{"formula": "strontium zirconium titanium oxide Sr₃ZrTi₂O₉", "sg": "P3̄m1", "xc": "evGW0@r²SCAN", "calculated band-gap energy [eV]": 4.30}
{"formula": "Zr₃PtS₆Se₂", "sg": "P3m1", "case": "-4.5% biaxial strain in (0001), no Poisson relaxation", "xc": "r²SCAN+rVV10", "remark": "doubtful: the gap is so narrow that the bands may be crossed or inverted", "calculated band-gap energy [eV]": 0.10}
{"formula": "C5H10N10S2", "sg": "P-1", "xc": "HSE06+D3(BJ)", "calculated band-gap energy [eV]": 2.20}
{"formula": "MgHg₄S₃Se₂", "sg": "R3m", "xc": "HSE12", "calculated band-gap energy [eV]": 0.54}
{"formula": "intermetallic EuAuBi", "sg": "P6₃/mmc", "xc": "PBEsol+SOC", "calculated band-gap energy [eV]": 0.00}
{"formula": "intermetallic Ag₂NiAu", "sg": "P4/mmm", "case": "at 6 gigapascals", "xc": "TPSS", "calculated band-gap energy [eV]": 0.00}
{"formula": "Ca2HfO4", "sg": "I4/mmm", "case": "at 15 GPa", "xc": "HSE06", "calculated band-gap energy [eV]": 5.12}
{"formula": "intermetallic MgGa", "sg": "C2/m", "case": "[001] axis strained uniaxially by -0.8%", "xc": "LDA", "calculated band-gap energy [eV]": 0.00}
{"formula": "MgCN2", "sg": "R-3m", "case": "-1% biaxial strain in the (11-20) plane", "xc": "M06-SX", "calculated band-gap energy [eV]": 5.77}
{"formula": "CdZn3O4", "sg": "Cm", "xc": "GW (G0W0 from PBE)", "calculated band-gap energy [eV]": 1.13, "lab value": "CdZn3O4 (alloy, P63mc): band gap = 2.46 eV (film, near-band-edge luminescence)"}
{"formula": "indium lead iron chloride In₂PbFeCl₆", "sg": "R3̄", "case": "[112̄0] axis strained uniaxially by -2.4%", "xc": "PBEsol+DMFT", "calculated band-gap energy [eV]": 2.04}
{"formula": "Sr₂Ca₄SeTe₅", "sg": "C2/m", "case": "[010] axis strained uniaxially by -1%", "xc": "HSE12s", "calculated band-gap energy [eV]": 2.37}
{"formula": "Al2TeSe", "sg": "P3m1", "xc": "MS-B86bl", "calculated band-gap energy [eV]": 1.43}
{"formula": "Pb₃Sn₂S₃Te₂", "sg": "R3m", "xc": "AM05", "calculated band-gap energy [eV]": 0.18}
{"formula": "intermetallic TiPt₄Cu", "sg": "F4̄3m", "xc": "WC", "calculated band-gap energy [eV]": 0.00}
{"formula": "intermetallic Y₃Zn₂In₃", "sg": "P6̄2m", "xc": "PBEsol", "calculated band-gap energy [eV]": 0.00}
{"formula": "Ga3PAsSb", "sg": "P3m1", "xc": "SCAN+rVV10", "calculated band-gap energy [eV]": 0.00}
{"formula": "Y₃Ta₂N₅O₂", "sg": "I4/mmm", "case": "at 10 gigapascals", "xc": "HSE06", "calculated band-gap energy [eV]": 1.31}
{"formula": "intermetallic Ti₃NbCu₂", "sg": "P4/mmm", "case": "-1.2% biaxial strain parallel to (100)", "xc": "r2SCAN", "calculated band-gap energy [eV]": 0.00}
{"formula": "Ge₅C₇", "sg": "Cm", "case": "-3.6% biaxial strain in (001), no Poisson relaxation", "xc": "PBEsol", "calculated band-gap energy [eV]": 0.00}
{"formula": "InB₃N₃P", "sg": "Amm2", "xc": "HSEsol", "calculated band-gap energy [eV]": 0.00}
{"formula": "Sn₃GeS₄", "sg": "P2/c", "xc": "PBEsol", "calculated band-gap energy [eV]": 0.00, "lab value": "Ge0.25Sn0.75S (Pnma): band gap = 1.27 eV (nanostructure, diffuse reflectance)"}
{"formula": "barium iron bismuth oxide Ba₂FeBiO₆", "sg": "Fm3̄m", "xc": "PBEsol", "remark": "not the ground state", "calculated band-gap energy [eV]": 0.00}
{"formula": "zirconium nickel silicide ZrNi₂Si₂", "sg": "I4/mmm", "xc": "mBEEF", "calculated band-gap energy [eV]": 0.00}
{"formula": "lanthanum nickel copper silicide La₂NiCuSi₄", "sg": "Amm2", "xc": "PBEsol", "calculated band-gap energy [eV]": 0.00}
{"formula": "Pu₄As₃P", "sg": "Pm3̄m", "case": "+1.5% biaxial strain parallel to (001)", "xc": "r2SCAN", "calculated band-gap energy [eV]": 0.00}
{"formula": "C6H5BrN2", "sg": "P-1", "xc": "HSE06+D3(BJ)", "remark": "doubtful: the cell isn't fully relaxed", "calculated band-gap energy [eV]": 3.01}
{"formula": "montroydite (mercury(II) oxide)", "xc": "HSE06+D3", "calculated band-gap energy [eV]": 2.59, "lab value": "band gap = 2.2 eV (at an unstated temperature)"}
{"formula": "Ti3Mo2Cu", "sg": "P4/mmm", "xc": "LDA", "calculated band-gap energy [eV]": 0.00}
{"formula": "Nb5Cr2", "sg": "R-3m", "xc": "PBEsol", "calculated band-gap energy [eV]": 0.00}
{"formula": "Cd₆MgZnS₆Se₂", "sg": "Fmm2", "case": "+2.4% biaxial strain parallel to (010)", "xc": "GLLB-SC", "calculated band-gap energy [eV]": 2.01}
{"formula": "titanium platinum nickel germanide Ti₅Pt₃Ni₂Ge₅", "sg": "C2", "case": "at 15 gigapascals", "xc": "GW (G0W0 from r²SCAN)", "calculated band-gap energy [eV]": 1.10}